PBE predicts that W4MoCAs4 (P3m1) (-0.75% biaxial strain in the (11-20) plane) has a cell volume per atom of 15.0 Å³/atom.

PBE predicts that cubic ZrN has a cell volume per atom of 12.3 Å³/atom. In the lab, it shows a volume of 11.99 Å³/atom (diffraction).

PET-OMAD-S (machine-learned potential) gives monoclinic Sc5InN6 (C2/m) a GH of 135.5 GPa, a Young's modulus (Voigt–Reuss–Hill average) of 330.9 GPa, a ν_VRH of 0.221, an isotropic aggregate VP of 8.568 km/s, a S-wave velocity of the polycrystalline material of 5.128 km/s and a Debye temperature from elastic constants of 751.1 K.

RPBE predicts that tetragonal ordered Hf0.5Zr0.25Ti0.25O2 (P-42m) ((001) biaxial strain, ε∥ = +2.4%, ε⊥ = 0) has a calculated minimum vertical band gap of 3.404 eV.

GFN1-xTB (tight binding) gives CuPt-ordered InGaP2 (R3m) (+1.5% biaxial strain in the (0001) plane) a total energy per atom referenced to zero strain of 4.424 meV atom⁻¹ and a mean in-plane normal stress in the tension-positive convention of 1.927 GPa.

HSE06 gives WMoS2Se2 (P-6m2) (+1.5% biaxial strain in the (0001) plane) a calculated E_gap of 0.54 eV. In the lab, WMoS2Se2 (alloy, P63/mmc) shows an optical gap of 1.74 eV (nanostructure, UV-Vis absorbance).

PET-OMAD-S (machine-learned potential) gives trigonal NbSnC2 (P-3m1) (remark: without LO-TO splitting) a maximum zone-center phonon frequency (no LO-TO splitting) of 664 cm⁻¹.

PW91 gives orthorhombic BC2O (P222_1) (at the lattice parameters of BC2N) a N(EF) of 0.231 states/eV per atom.